InN (F-43m) was studied in HSE06, where its theoretical minimum direct band gap equals 0.50 eV, its theoretical energy gap including spin-orbit interaction equals 0.50 eV, its crystallographic density Dx equals 6.91 g cm⁻³ and its decomposition energy (negative if stable) equals 90 meV/atom. Measurements on InN (F-43m) find a band gap of 0.61 eV (zincblende, direct) and a density of 6.97 g/cm³ (cubic, X-ray).
Within r2SCAN, the (100) surface of α-Sr2VO4 (I4/mmm) (remark: on (100), C next to Sr, H to O and Sr) is found to have a r2SCAN E_act for surface dissociation of CH4 (gas-phase initial state) of 0.646 eV, an Ea(CH4* dissociation, r2SCAN) of 0.87 eV and a CH4 dissociation TS energy (r2SCAN) of 0.65 eV.
A dilute As solute in Hf4AlC2 (Cmcm) was studied in r2SCAN, where its enthalpy of solution of As substituting for C equals -1.18 eV, its ΔH_sol(As on C site) at saturation equals 1.37 eV and its volume change per As atom substituting for C equals 15.4 Å3.
Within r²SCAN+rVV10, cubic Ni2HfGa (Fm-3m) is found to have an elongation of the equilibrium morphology of 1, an equilibrium morphology flatness of 1, a mean surface energy of the equilibrium morphology of 2.115 J/m^2, an energy of formation of a 5 nm nanocrystal of -0.336 eV/atom and a Wulff shape sphericity Ψ of 0.93.
cubic Nd3Ni6Ga2 (Im-3m) was studied in r2SCAN, where its E_f equals -0.43 eV/atom.
Interstitial P in Sc6IrO12 (R-3) was studied in r2SCAN, where its relaxation volume Ω_rel of an interstitial phosphorus atom equals 9.8 Å3 and its P-induced change in net cell magnetic moment (one atom added) equals 0.00 μ_B.
a monoclinic Mg8Ga16Si8SbAs31(010) slab (Cm) was studied in r2SCAN, where its γ_surf equals 0.71 J/m^2.
Within r2SCAN, YNi4Zn8 (I4/mmm) is found to have a crystallographic density Dx of 7.88 g cm⁻³, a decomposition energy (negative if stable) of 15 meV/atom, a cohesive energy Ec of 2.95 eV/atom and a total density of states (TDOS) at EF of 0.50 per eV per atom.
Within r2SCAN, a monoclinic Nb10C7(151) slab (C2/m) is found to have an oxygen adsorption energy calculated with the r²SCAN functional of -2.744 eV.
trigonal NiGeTeO6 (P-31c) was studied in r²SCAN+U+rVV10, where its maximum on-site magnetic moment equals 1.75 μ_B, its magnetization equals 0.00 T and its ferromagnetic stabilization energy relative to the lowest competing magnetic order equals -6 meV per magnetic atom.
Within r²SCAN+rVV10, YGa3N4 (Cm) is found to have a volume per atom of 12.9 A^3/atom.
orthorhombic Li2CdSiS4 (Pmn21) was studied in HSE06, where its theoretical bandgap equals 3.88 eV. As measured, it has a band gap of 3.76 eV.
orthorhombic Rb2Hg3Se4 (Ibam) was studied in r²SCAN+rVV10, where its E_f equals -0.71 eV/atom.
Within r2SCAN, L21 Co2VAl is found to have a lowest energy change on exchanging the positions of two dissimilar atoms of 1.02 eV.
Within r2SCAN, orthorhombic Y3GaS6 (Cmc21) is found to have a volume per atom of 22.9 A^3/atom.
Within r²SCAN+rVV10, tetragonal Ba2Sc2Ge2O (I4/mmm) is found to have a volume per atom of 24.4 A^3/atom.
a tetragonal AgZn2InS4(102) slab (I-42m) was studied in r²SCAN+rVV10, where its IP equals 5.97 eV.
monoclinic Cu2CdSnSeS3 (Cm) was studied in r²SCANh, where its theoretical bandgap equals 0.90 eV.
a triclinic Ti4VO8(001) slab (P1) was studied in r²SCAN+U+rVV10, where its γ_surf equals 1.03 J/m^2.
orthorhombic Al7Ta16AsO48 (Fmmm) (no spin) was studied in r2SCAN, where its E_f equals -2.97 eV/atom.
Within r²SCAN+U+rVV10, triclinic CuGeO3 (copper germanate) (P-1) is found to have a net spin moment of 0.00 Bohr magnetons per atom.
Within r2SCAN, orthorhombic Zr2Ge3 (Immm) is found to have a volume per atom of 18.8 A^3/atom.
an orthorhombic Ta3Al(010) slab (Cmcm) was studied in r²SCAN+rVV10, where its γ_surf equals 2.63 J/m^2.
Within r2SCAN, a monoclinic Ba2(O2)F2(20-3) slab (C2/m) is found to have a γ_surf of 0.46 J/m^2.
Within RPBE, a hexagonal LaNi4Cu(10-10) slab (P-6m2) is found to have a H adsorption energy (RPBE) of -0.73 eV, a S adsorption energy (RPBE) of -2.68 eV and a RPBE adsorption energy difference E_ads(H) − E_ads(S) of 1.95 eV.
Within a fit to the RPA's screening (on r²SCAN's bands), tetragonal MgZnS2 (P-4m2) is found to have a range-separation parameter μ of 1.23 Å⁻¹.
A Cl interstitial defect (Cl_i) in hexagonal GdInO3 (gadolinium indate) (P63cm) was studied in r2SCAN, where its relaxation volume Ω_rel of an interstitial chlorine atom equals 14.3 Å3 and its Cl-induced change in net cell magnetic moment (one atom added) equals -1 μ_B.
Within PBEsol against the same mixture relaxed again, Cu2HgSnSe2S2 (C2) (compare: mixture) is found to have a ΔE vs. competing-phase mixture (PBEsol) of 8 meV/atom.
Within r2SCAN, cubic MnV2O4 (Fd-3m) is found to have an E_f of -2.48 eV/atom.
Within r2SCAN, hcp holmium (remark: 4f moments left out; the magnetic order is undecided) is found to have a net spin moment of 0.59 Bohr magnetons per atom. As measured, it has a saturation moment per atom of 10.34 μB (extrapolated to 0 K).
Within r2SCAN, orthorhombic Rh2Hg2B (Cmcm) is found to have a theoretical bandgap of 0.00 eV.
tetragonal Mg16TeSe8S7 (I-42m) was studied in r²SCANh, where its theoretical bandgap equals 3.68 eV.